Computed values

Crystal & Symmetry & System & observed & Theory & Remark & Result \\
\hline
hexagonal Lu2O3 & - & ε_biax = +1.5% in the (0001) plane & unstrained Lu2O3 (Ia-3): band gap 5.5 eV (optical edge) & HSE06@PBE & - & theoretical smallest direct gap 5.757 eV \\
trigonal Ga2AlAs3 & P3m1, No. 156 & - & - & PET-MAD-S 1.6 (machine-learned potential) & - & volume 22.8 Å³ per atom \\
trigonal MgCuO2 & P3m1, No. 156 & - & - & DFT (LDA) & doubtful & formation energy -1.86 eV per atom \\
SrLa2Fe2O7 & I4mm & - & - & PBE+U & - & theoretical gap between filled and empty bands at the mesh's k-points, which can be wider than the band gap (0 if under 0.1 eV) 2.83 eV \\
hexagonal ordered Pd2Si0.5Ge0.5 & P-6m2, No. 187 & - & - & DFT-PBEsol & - & lowest optical phonon at the zone centre (negative if imaginary) -98.05 cm⁻¹ \\
M'-YTaO4 & P2/c, No. 13 & ε_biax = -1% in the (100) plane & YTaO4 (P2/c): optical gap 5.1 eV (at an unstated temperature, from absorption and luminescence, on a powder) & HSE06@PBE & - & theoretical band gap 5.91 eV \\
tetragonal ZnIn2S4 & I-4, No. 82 & - & - & PBEsol+D3(BJ)+SOC & - & mean electron effective mass 0.18 electron masses \\
monoclinic ordered Ga1.5Al0.5O3 & Cm, No. 8 & uniaxial strain ∥ [001]: +0.75% & Ga1.5Al0.5O3 (alloy, monoclinic beta, C2/m): band gap 5.15 eV (film, XPS energy loss onset) & DFT-PBE & - & theoretical band gap 2.39 eV \\